Formula, Space group, Case, Functional, Remark, Result, experimental value
FeCoPtNi, Pmmm, -, DFT (PBE), doubtful, average band velocity magnitude at E_F 3.517 10⁵ m/s, -
WTiO4, "Cmmm, no. 65", "ε_[001] = +1%, uniaxial", DFT (PBE), -, atomic volume 11.1 Å3/atom, -
NbW2CN2, "P-6m2, no. 187", "(0001) in-plane biaxial strain of -2.4%, no out-of-plane cell relaxation", PBE+SOC, -, computed band-gap energy 0.00 eV, -
Ba3Fe2O5F2, I4/mmm, -, PBE+U, -, highest spin magnetic moment among all atomic sites 4.160 μ_B, -
Ga3AlSe6, Cm, -, HSE06@PBE, -, computed min. direct gap 1.270 eV, -
cubic perovskite barium stannate, -, "ε_[001] = -1%, uniaxial", DFT (PBEsol), -, E(ε) − E(0) 1.205 meV per atom; uniaxial stress σ (positive in tension) -2.567 GPa, -
hafnium silicate, "I4_1md, no. 109", external pressure of 20 GPa, r2SCAN meta-GGA, -, (V − V_0)/V_0 -6.840 %, -
titanium dioxide, "Fd-3m, no. 227", "(001) biaxial strain, ε = -1.5%", rigid-ion Morse (force field), -, E(ε) − E(0) 2.200 meV per atom; average of the two in-plane principal stresses (tension taken as positive) -1.015 GPa, -
CuInGeSe4, "I-4, no. 82", "(001) biaxial strain, ε = +2%", AM05, -, E(ε) − E(0) 2.287 meV per atom; average of the two in-plane principal stresses (tension taken as positive) 0.714 GPa, -
Na2Cd3Te4, "P-43m, no. 215", external pressure of 0.5 GPa, DFT (PBEsol), -, atomic volume 33.0 Å3/atom, -
NdOCl, P4/nmm, +1.5% uniaxial strain along [100], DFT (PBEsol), -, density of states N(E) averaged over approximately E_F ± 0.2 eV 1.915 states/eV per atom; spin polarization near E_F 100 %; highest spin magnetic moment among all atomic sites 2.858 μ_B; E(ε) − E(0) 1.374 meV per atom; uniaxial stress σ (positive in tension) 1.733 GPa, -
titanium orthosilicate, "Pmma, no. 51", "(001) biaxial strain, ε = +2.25%", DFT (PBE), doubtful, hole effective mass (harmonic mean over directions) 1.354 m_0, -
ZrNbCN, "P4/mmm, no. 123", "ε_[001] = -1.5%, uniaxial", r2SCAN meta-GGA, -, density of states N(E) averaged over approximately E_F ± 0.2 eV 0.355 states/eV per atom; average band velocity magnitude at E_F 8.067 10⁵ m/s; E(ε) − E(0) 5.711 meV per atom; uniaxial stress σ (positive in tension) -10.37 GPa, -
Pb5STe4, I4/mmm, at 2 GPa, GFN1-xTB (tight binding), -, atomic volume 28.1 Å3/atom, -
CdZn3Te4, "Amm2, no. 38", "ε_[001] = +0.8%, uniaxial", DFT (PBE), -, atomic volume 31.0 Å3/atom, -
Nb5C6, "P6_3/mcm, no. 193", -, PET-OMat-S (machine-learned potential), -, formation energy -0.10 eV/atom, -
luzonite-type InGa3As4, -, "(001) biaxial strain, ε = -2.4%", HSE06+D3(BJ)-ATM, -, computed band-gap energy 1.05 eV, "In0.25Ga0.75As (alloy, F-43m): band gap = 1.18 eV (film, strained on GaAs, optical measurement)"
GeSi2, "P-3m1, no. 164", -, DFT (PBE), -, lowest q = 0 optical phonon frequency ν_opt (minus sign if imaginary) 72.47 cm⁻¹, -
lithium aluminum selenide, "R-3m, no. 166", -, mBJ, -, electron band mass 0.44 m_0, -
MgPtTiO4, Imma, +2% uniaxial strain along [001], DFT (PBEsol), -, length of lattice vector a 5.681 Å; lattice constant b 5.853 Å; c lattice constant 10.04 Å; crystal density 6.587 g/cm³; avg. NN distance r_NN 1.989 Å; distance from magnesium to the closest atom in its first coordination shell 2.004 Å, -
FeCoNi2, R-3m, -, LDA (VWN), -, density of states N(E) averaged over approximately E_F ± 0.2 eV 1.128 states/eV per atom; average band velocity magnitude at E_F 2.915 10⁵ m/s; spin polarization near E_F -58.10 %; highest spin magnetic moment among all atomic sites 2.238 μ_B, -
Zr3Ag4Ge2, "P-62m, no. 189", "(0001) biaxial strain, ε = -1%", DFT-LDA, -, computed band-gap energy 0.00 eV, -
BAl3N4, "P3m1, no. 156", -, PET-MAD-S 1.6 (machine-learned potential), -, atomic volume 9.3 Å3/atom, -
galena (lead sulfide), -, external pressure of 3 GPa, DFT-LDA, -, atomic volume 23.5 Å3/atom, "PbS (Fm-3m) at ambient pressure: volume = 25.91 Å³/atom (150 K, diffraction)"
VNCl, Cmmm, at 4 GPa, DFT (PBE), -, total magnetic moment per atom 0.17 μ_B/atom, -
Li2TaNbO6, "R3, no. 146", "ε_[11-20] = +1.2%, uniaxial", DFT (PBEsol), -, electron band mass 1.07 m_0, -
CoAgCu2, "P6/mmm, no. 191", -, r2SCAN meta-GGA, -, computed band-gap energy 0.00 eV, -
YFe4Ge2, "Pnnm, no. 58", -, DFT (PBE), -, formation energy -0.33 eV/atom, -
lutetium tantalate, "P-4m2, no. 115", external pressure of 4.5 GPa, GW (G₀W₀@PBE), "doubtful: the step to a band edge, which was taken from another method's bands, may not hold here", computed min. direct gap 2.438 eV, -
HgZnSiSe2S2, "P-4, no. 81", "(110) biaxial strain, ε = -1.5%", PBE0, -, computed band-gap energy 2.75 eV, -
Ag2TaNbO6, "Cm, no. 8", -, HSE06@PBE, -, computed band-gap energy 3.36 eV, -
SnPb3Te4, R3m, -, optB88-vdW, -, lowest q = 0 optical phonon frequency ν_opt (minus sign if imaginary) 23.14 cm⁻¹, -